Computed values

As measured, MoSe2 (R3m) has an optical gap of 1.54 eV (nanostructure, 1 layer, photoluminescence).
Task: estimate the HSE06@PBE result for 3R-MoSe2 in R3m.
Answer: calculated E_gap 1.16 eV

Q: What does rev-vdW-DF2 give for an atomically thin sheet of monoclinic Ti2Sn2MoSe10 in C2, monoclinic (1 monolayer)?
A: The calculated E_gap is 0.00 eV.

Task: estimate the HSE06+D3(BJ) result for the (100) surface of Sc5AlN6 in C2/m (13.2 Å film).
Answer: calculated E_gap 1.12 eV

In experiments on bulk Cs2O (R-3m), the band gap is 2.0 eV.
Task: estimate the HSE06@PBE result for a (11-20)-oriented surface of rhombohedral Cs2O in R-3m, rhombohedral (4.3 Å thin film).
Answer: calculated E_gap 1.96 eV

Experimentally, GaTe0.5Se0.5 (alloy, monoclinic, C2/m) has a band gap of 1.8 eV (nanostructure, photoluminescence).
Task: estimate the PBEsol+D3 result for rhombohedral Ga2TeSe in R3m, rhombohedral.
Answer: calculated E_gap 0.28 eV

Task: estimate the MS2 result for trigonal Ta4CrW3N8 in P3m1, trigonal.
Answer: calculated E_gap 0.00 eV

Task: estimate the HSE06@PBE result for a sheet of BiSb3Se4Te2 in Pm (1 layer).
Answer: calculated E_gap 1.36 eV

When bulk AlN (hexagonal, P63mc) is measured, the band gap is 6.28 eV (0 K).
Q: What does MS2 give for a (10-10)-oriented surface of wurtzite AlN in P63mc, hexagonal (8.1 Å thin film)?
A: The calculated E_gap is 2.74 eV.

In the lab, bulk CdS (sphalerite, F-43m) shows a band gap of 2.42 eV (298 K).
Q: What does HSE06 give for a (110)-oriented surface of hawleyite (CdS) (10.3 Å thin film)?
A: The calculated E_gap is 2.65 eV.

Task: estimate the HSE06 result for rhombohedral InAl2GaO6 in R3, rhombohedral.
Answer: calculated E_gap 4.60 eV

Task: estimate the PBE result for a (110)-oriented surface of cubic RuAl2Co in Fm-3m, cubic (4.1 Å thin film).
Answer: calculated E_gap 0.00 eV

In the lab, bulk SnSe2 (P-3m1) shows a band gap of 1.0 eV.
Q: What does HSE06@PBE give for an atomically thin sheet of 4H-SnSe2 in P63mc, hexagonal (3-layer stack)?
A: The calculated E_gap is 1.07 eV.

Q: What does HSE06@PBE give for a (001)-oriented surface of wulfenite (PbMoO4) in I41/a, tetragonal (9.2 Å thin film)?
A: The calculated E_gap is 4.09 eV.

Task: estimate the r²SCAN result for a (11-20)-oriented surface of rhombohedral YAlO3 in R-3c, rhombohedral (5.3 Å thin film).
Answer: calculated E_gap 4.63 eV

As measured, NiI2 (R-3m) has a band gap of 1.76 eV (film, 2 layers, 2 K, scanning tunnelling spectroscopy).
Q: What does LDA give for an atomically thin sheet of CdCl2-type NiI2 in R-3m, rhombohedral (4-layer stack) (remark: not the ground state)?
A: The calculated E_gap is 0.00 eV.

Q: What does LDA (VWN) give for trigonal WSeTe in P-3m1, trigonal?
A: The calculated E_gap is 0.61 eV.